Calculated properties

ScBr₂I (C2/m), (001) plane strained biaxially by +2.4% by r²SCAN+D3(BJ) → volume 34.5 Å³/atom
O'3-sodium nickel oxide (C2/m) by DFT (PBEsol) → volume 9.8 Å³/atom; vs lab value: volume 9.98 Å³/atom (diffraction)
Rh₄CuAl₃ (Pmmm), under 4.5 GPa by DFT (PBEsol) → volume 12.7 Å³/atom
Ti₃SiGe (Cmcm) by r2SCAN meta-GGA → volume 16.6 Å³/atom